Calculated properties

## VNbN2 in Pmm2, +2.25% biaxial strain in the (001) plane
GGA-PBEsol results
N(E) within ~0.2 eV of E_F: 0.126 states/eV per atom
strain energy: 21.84 meV per atom
average of the two in-plane principal stresses (tension taken as positive): 15.70 GPa

## 2H-WSe2 in P63/mmc
PBE+D3(BJ) results
minimum optical phonon frequency ω_min at the Γ point (imaginary modes negative): 26.56 cm-1
average ε_∞: 13.09
long-wavelength refractive index n_∞ averaged over polarisation directions: 3.617
expt.: refractive index = 4.5 (at 589 nm, only one index listed)

## SiIn in P63mc
GGA-PBE results
crystallographic density D_x: 4.303 g/cm³
average nearest-neighbour interatomic distance: 2.596 Å
unit-cell parameter a: 4.060 Å
unit-cell parameter c: 7.725 Å
min. NN distance for In: 2.596 Å

## HfZrN2Br2, sheet, +6% uniaxial strain in its plane, at right angles to a shortest lattice vector
r²SCAN results
CBM effective mass: 0.57 mₑ

## Ni2YSi2 in I4/mmm, +2% uniaxial strain along [001]
GGA-PBEsol results
cell volume per atom: 14.6 A^3/atom
expt.: unstrained Ni2YSi2 (I4/mmm): volume = 14.97 Å³/atom (diffraction)

## Ti2Hf3Nb2C7 in Imm2
r²SCAN results
cell volume per atom: 11.5 A^3/atom

## AlInScN3 in P-3m1, P-3m1 order with 17% unlike pairs
r²SCAN results
CBM effective mass: 0.58 mₑ

## HfSiO4 in R-3m, at 8 GPa
r²SCANh results
calculated E_g: 4.77 eV
expt.: HfSiO4 (amorphous) at ambient pressure: band gap = 6.0 eV

## Si5GeN8 in Pm, +1.5% biaxial strain in the (001) plane
r²SCAN results
cell volume per atom: 10.9 A^3/atom

## Al2ScYO6 in P-3m1, +2.4% biaxial strain in the (10-10) plane
HSE results
calculated E_g: 5.50 eV

## Pd2SrAs2 in I4/mmm, at 2 GPa
PET-MAD-S 1.6 (machine-learned potential) results
minimum optical phonon frequency ω_min at the Γ point (imaginary modes negative): 26.58 cm-1

## TiZrHf2O8 in Pm
GGA-PBEsol results
cell volume per atom: 11.0 A^3/atom

## Be2CsBO3F2 in R32
GLLB-SC results
CBM effective mass: 0.55 mₑ

## ZnPt6Li in P4/mmm
GGA-PBE results
remark: doubtful: it includes the strain energy of another functional's geometry
formation energy per atom: -0.34 eV/atom

## Al2Cr3Ta5C6 in P3m1, +3% biaxial strain in the (0001) plane
PET-OMat-S (machine-learned potential) results
strain energy: 23.90 meV per atom
average of the two in-plane principal stresses (tension taken as positive): 10.07 GPa

## Mg3Sr in P63/mmc, +2.25% biaxial strain in the (0001) plane
GGA-PBEsol results
calculated E_g: 0.00 eV

## Mo3WTe8 in Pmm2, +0.8% biaxial strain in the (010) plane
rev-vdW-DF2 results
cell volume per atom: 25.7 A^3/atom

## GaHgS2 in P-6m2
PBE+D3(BJ) results
remark: without LO-TO splitting
maximum zone-center phonon frequency (no LO-TO splitting): 277 cm-1

## WCuSr2O6 in Fm-3m
GGA-PBEsol results
calculated E_g: 0.00 eV

## Sn2In2AuSb in R3m, +1.2% biaxial strain in the (0001) plane
r²SCAN results
N(E) within ~0.2 eV of E_F: 0.405 states/eV per atom
average of the two in-plane principal stresses (tension taken as positive): 0.763 GPa

## SnSi9 in R3m, on the lattice of GeSi9
RPBE results
calculated E_g: 0.00 eV

## cubic perovskite ZrSrO3, +1% biaxial strain in the (111) plane
WC results
cell volume per atom: 14.3 A^3/atom
expt.: unstrained ZrSrO3 (Pnma): volume = 13.79 Å³/atom (diffraction)

## PbSrBr4 in P4/nmm
r²SCAN+rVV10 results
remark: doubtful: it includes the strain energy of another functional's geometry
formation energy per atom: -1.77 eV/atom

## GaIn3N4 in P-43m
PBEsol+D3(BJ) results
minimum optical phonon frequency ω_min at the Γ point (imaginary modes negative): 115.1 cm-1

## PdF2-type MgF2, at 10 GPa
SevenNet-0 (machine-learned potential) results
cell volume per atom: 9.5 A^3/atom
expt.: MgF2 (P42/mnm) at ambient pressure: volume = 10.88 Å³/atom (diffraction)

## BiGaIr2 in P-6m2
GGA-PBEsol results
formation energy per atom: 0.02 eV/atom

## WSSe in P-3m1
GW (G₀W₀@PBE) results
calculated E_g (direct): 2.141 eV
expt.: WSSe (alloy, P63/mmc): optical gap = 1.77 eV (1 layer, micro-photoluminescence peak)

## MoCl6 in Im-3m
DFT-LDA results
CBM effective mass: 1.54 mₑ

## Ge3SnS2Te2 in P4/mmm, at 1.5 GPa
r²SCAN results
cell volume per atom: 24.4 A^3/atom

## Hg5S3SeTe in R3m, -3% biaxial strain in the (0001) plane
GGA-PBEsol results
strain energy: 13.44 meV per atom
average of the two in-plane principal stresses (tension taken as positive): -2.510 GPa

## SnSi2Ge3 in I-4m2
GGA-PBE results
cell volume per atom: 24.4 A^3/atom

## ReWS2Se2 in P-6m2
DFT-LDA results
remark: doubtful: it includes the strain energy of another functional's geometry
formation energy per atom: -0.57 eV/atom